DFT results

compound & symmetry & case & theory & result & observed \\
\hline
AlBN$_{2}$ & #115 & temperature: 300, grain: 20 & r2SCAN & lattice thermal conductivity along [001] at 300 K obtained by solving the BTE with r2SCAN force constants 76.75 W/(m·K) & - \\
wurtzite AlN & #186 & temperature: 300 & r2SCAN & lattice thermal conductivity along [001] at 300 K obtained by solving the BTE with r2SCAN force constants 311.52 W/(m·K) & thermal conductivity = 2.5 W/(cm K) (wurtzite, single crystal, 300 K) \\
Pb$_{3}$Sb$_{4}$O$_{9}$ & #146 & temperature: 300 & r2SCAN & lattice thermal conductivity along [001] at 300 K obtained by solving the BTE with r2SCAN force constants 0.51 W/(m·K) & - \\
Sr2BiI & Fd-3m & temperature: 300 & r²SCAN+rVV10 & lattice thermal conductivity along [001] at 300 K obtained by solving the BTE with r2SCAN force constants 0.91 W/(m·K) & - \\
Si$_{3}$BC$_{3}$P & #160 & temperature: 300, grain: 20 & r²SCAN+rVV10 & lattice thermal conductivity along [001] at 300 K obtained by solving the BTE with r2SCAN force constants 337.55 W/(m·K) & - \\
MgAl$_{2}$O$_{4}$ spinel & #227 & temperature: 300 & r2SCAN & lattice thermal conductivity along [001] at 300 K obtained by solving the BTE with r2SCAN force constants 35.79 W/(m·K) & thermal conductivity = 15 W/(m K) (ceramic) \\
CsTl3Sn4S6 & P21 & temperature: 300 & r²SCAN+rVV10 & lattice thermal conductivity along [001] at 300 K obtained by solving the BTE with r2SCAN force constants 0.55 W/(m·K) & - \\
Pd3SnO8 & P2/m & temperature: 300 & r2SCAN & lattice thermal conductivity along [001] at 300 K obtained by solving the BTE with r2SCAN force constants 31.93 W/(m·K) & - \\
GaGeSiP & #160 & temperature: 300, grain: 20 & r2SCAN & lattice thermal conductivity along [001] at 300 K obtained by solving the BTE with r2SCAN force constants 80.33 W/(m·K) & - \\
ScTi$_{4}$Ni$_{4}$CuGe$_{5}$ & #44 & temperature: 300 & r2SCAN & lattice thermal conductivity along [001] at 300 K obtained by solving the BTE with r2SCAN force constants 10.99 W/(m·K); lattice thermal conductivity enhancement on isotopic purification at 300 K (r2SCAN) 7.9 % & - \\
BePo & #186 & temperature: 300 & r2SCAN & lattice thermal conductivity along [001] at 300 K obtained by solving the BTE with r2SCAN force constants 35.10 W/(m·K) & - \\
Nb$_{2}$SiTe$_{4}$ & #14 & temperature: 300 & r²SCAN+rVV10 & lattice thermal conductivity along [001] at 300 K obtained by solving the BTE with r2SCAN force constants 18.67 W/(m·K) & - \\
hafnon (HfSiO$_{4}$) & - & temperature: 300 & r2SCAN & lattice thermal conductivity along [001] at 300 K obtained by solving the BTE with r2SCAN force constants 22.20 W/(m·K) & thermal conductivity = 13.3 W/(m K) (polycrystal, 97.6% dense, 303 K, laser flash and hot disk) \\
ZnGa$_{2}$GeN$_{4}$ & #121 & temperature: 300, grain: 2 & r2SCAN & lattice thermal conductivity along [001] at 300 K obtained by solving the BTE with r2SCAN force constants 91.96 W/(m·K) & - \\
zinc-blende GaN & - & temperature: 300 & r2SCAN & lattice thermal conductivity along [001] at 300 K obtained by solving the BTE with r2SCAN force constants 224.07 W/(m·K) & GaN (wurtzite, P63mc): thermal conductivity = 225 W/(m K) (along c, low defect density, natural isotopes) \\
RbB$_{2}$PO$_{6}$ & #33 & temperature: 300 & r2SCAN & lattice thermal conductivity along [001] at 300 K obtained by solving the BTE with r2SCAN force constants 3.07 W/(m·K) & - \\
1T-SnSe$_{2}$ & - & temperature: 300 & r²SCAN+rVV10 & lattice thermal conductivity along [001] at 300 K obtained by solving the BTE with r2SCAN force constants 1.53 W/(m·K) & thermal conductivity = 0.9 W/(m K) (single crystal, along c, 300 K, laser flash) \\
ordered Ga$_{0.5}$Al$_{0.5}$BO$_{3}$ & #148 & temperature: 300, grain: 20 & r2SCAN & lattice thermal conductivity along [001] at 300 K obtained by solving the BTE with r2SCAN force constants 19.62 W/(m·K) & - \\
2H-SiC & - & temperature: 300 & r²SCAN+rVV10 & lattice thermal conductivity along [001] at 300 K obtained by solving the BTE with r2SCAN force constants 442.88 W/(m·K) & SiC (6H, P63mc): thermal conductivity = 273 W/(m K) (single crystal, along c, 300 K, semi-insulating) \\
β-InSe & #194 & temperature: 300 & r²SCAN+rVV10 & lattice thermal conductivity along [001] at 300 K obtained by solving the BTE with r2SCAN force constants 1.66 W/(m·K) & InSe (γ, R3m): thermal conductivity = 0.76 W/(m K) (along c) \\
Ba$_{4}$HfAs$_{4}$ & #218 & temperature: 300 & r²SCAN+rVV10 & lattice thermal conductivity along [001] at 300 K obtained by solving the BTE with r2SCAN force constants 0.97 W/(m·K) & - \\
rock-salt MgS & Fm-3m & temperature: 300 & r²SCAN+rVV10 & lattice thermal conductivity along [001] at 300 K obtained by solving the BTE with r2SCAN force constants 19.05 W/(m·K) & - \\
LiGa$_{2}$AsSe$_{2}$ & #119 & temperature: 300 & r²SCAN+rVV10 & lattice thermal conductivity along [001] at 300 K obtained by solving the BTE with r2SCAN force constants 8.57 W/(m·K) & - \\
CaWN2 & P63/mmc & temperature: 300 & r2SCAN & lattice thermal conductivity along [001] at 300 K obtained by solving the BTE with r2SCAN force constants 24.54 W/(m·K) & - \\
ordered Cu$_{3}$Ta$_{0.5}$Nb$_{0.5}$Te$_{4}$ & #216 & temperature: 300 & r2SCAN & lattice thermal conductivity along [001] at 300 K obtained by solving the BTE with r2SCAN force constants 4.39 W/(m·K) & - \\
ScNb$_{3}$O$_{6}$ & #182 & temperature: 300 & r2SCAN & lattice thermal conductivity along [001] at 300 K obtained by solving the BTE with r2SCAN force constants 11.65 W/(m·K); r2SCAN lattice thermal conductivity to linear CTE ratio κ$_{L}$/α at 300 K 4.46 MW/m & - \\
Pt2GeS6 & P-31m & temperature: 300 & r²SCAN+rVV10 & lattice thermal conductivity along [001] at 300 K obtained by solving the BTE with r2SCAN force constants 2.45 W/(m·K) & - \\
Sc$_{4}$C$_{3}$ & #220 & - & r2SCAN & lattice thermal conductivity along [001] at 300 K obtained by solving the BTE with r2SCAN force constants 10.60 W/(m·K) & - \\
Lu$_{2}$CrTh$_{3}$O$_{12}$ & #111 & temperature: 300 & r2SCAN & lattice thermal conductivity along [001] at 300 K obtained by solving the BTE with r2SCAN force constants 2.64 W/(m·K) & - \\
schiavinatoite (NbBO$_{4}$) & - & temperature: 300 & r2SCAN & lattice thermal conductivity along [001] at 300 K obtained by solving the BTE with r2SCAN force constants 46.14 W/(m·K); r2SCAN lattice thermal conductivity to linear CTE ratio κ$_{L}$/α at 300 K 11.57 MW/m & - \\
CdBrCl & #160 & temperature: 300 & r²SCAN+rVV10 & lattice thermal conductivity along [001] at 300 K obtained by solving the BTE with r2SCAN force constants 0.81 W/(m·K) & - \\
ScBO3 & Cmcm & temperature: 300 & r2SCAN & lattice thermal conductivity along [001] at 300 K obtained by solving the BTE with r2SCAN force constants 17.42 W/(m·K) & ScBO3 (R-3c): thermal conductivity = 23 W/(m K) (along c, 300 K, absolute steady-state longitudinal heat flow) \\